Simulation summary

Within PBEsol, Mn2Rh2Sb in P4/nmm is found to have a volume per atom of 15.2 A^3/atom.
Within r²SCAN, hexagonal Ti<sub>3</sub>PbC<sub>2</sub> in No. 194 is found to have a volume per atom of 13.7 A^3/atom.
rhombohedral PbPdTe<sub>2</sub>F<sub>2</sub> in No. 166 was studied in r²SCAN, where its volume per atom equals 23.4 A^3/atom.
Hf4AsN4Te in P-3m1 was studied in r²SCAN, where its volume per atom equals 15.8 A^3/atom.
monoclinic KSi<sub>8</sub>As<sub>3</sub> in No. 12 was studied in r²SCAN, where its volume per atom equals 23.6 A^3/atom.
orthorhombic Ca<sub>4</sub>Ga<sub>6</sub>O<sub>12</sub>(O<sub>2</sub>) in No. 36 was studied in HSE06, where its volume per atom equals 15.7 A^3/atom.
Within r²SCAN, Ti2TaC2N in P63/mmc is found to have a volume per atom of 10.2 A^3/atom.
chalcopyrite BeSnAs<sub>2</sub> was studied in r²SCAN, where its volume per atom equals 22.2 A^3/atom.
cubic Ti<sub>2</sub>MnRh in No. 225 was studied in r²SCAN, where its volume per atom equals 13.8 A^3/atom.
trigonal SrSnTe<sub>2</sub> in No. 164 was studied in r²SCAN, where its volume per atom equals 35.2 A^3/atom.
beta-SnS was studied in r2SCAN+rVV10, where its volume per atom equals 23.9 A^3/atom. In the lab, SnS (Pnma) shows a volume of 24.19 Å³/atom (diffraction).
Fe2VAl in R3m was studied in r²SCAN, where its volume per atom equals 11.3 A^3/atom.
rhombohedral KScS<sub>2</sub> in No. 166 was studied in r2SCAN+rVV10, where its volume per atom equals 22.7 A^3/atom. Measurements on it find a volume of 22.76 Å³/atom (292 K, diffraction).
Hf6Pd7Al16 in Fm-3m was studied in r²SCAN, where its volume per atom equals 16.1 A^3/atom.
triclinic Li<sub>3</sub>Ba<sub>3</sub>CuZnGe<sub>2</sub>SiS<sub>12</sub> in No. 1 was studied in r²SCAN, where its volume per atom equals 23.4 A^3/atom.
Within r²SCAN, Be4ThN4 in P42/mmc is found to have a volume per atom of 9.6 A^3/atom.
orthorhombic BaMg<sub>2</sub>Pd in No. 63 was studied in r²SCAN, where its volume per atom equals 27.4 A^3/atom.
Within r²SCAN, trigonal CdGa<sub>32</sub>Al<sub>3</sub>N<sub>36</sub> in No. 156 is found to have a volume per atom of 11.4 A^3/atom.
Within r2SCAN+rVV10, tetragonal Rh<sub>2</sub>In<sub>3</sub> in No. 139 is found to have a volume per atom of 17.6 A^3/atom.
cubic Er<sub>2</sub>OsPt in No. 225 was studied in r²SCAN, where its volume per atom equals 19.5 A^3/atom.
Within r2SCAN+rVV10, cubic Y<sub>4</sub>CuTe<sub>3</sub> in No. 221 is found to have a volume per atom of 27.9 A^3/atom.
Within r²SCAN, tetragonal Ti<sub>5</sub>TaPd<sub>8</sub> in No. 99 (no spin) is found to have a volume per atom of 15.6 A^3/atom.
Within r²SCAN, rhombohedral SrHgO<sub>2</sub> in No. 166 is found to have a volume per atom of 20.2 A^3/atom. Measurements on SrHgO2 (P3221) find a volume of 20.14 Å³/atom (diffraction).
cubic Sc<sub>3</sub>Ta<sub>3</sub>Ru<sub>8</sub>Sn<sub>2</sub> in No. 221 was studied in r2SCAN+rVV10, where its volume per atom equals 15.8 A^3/atom.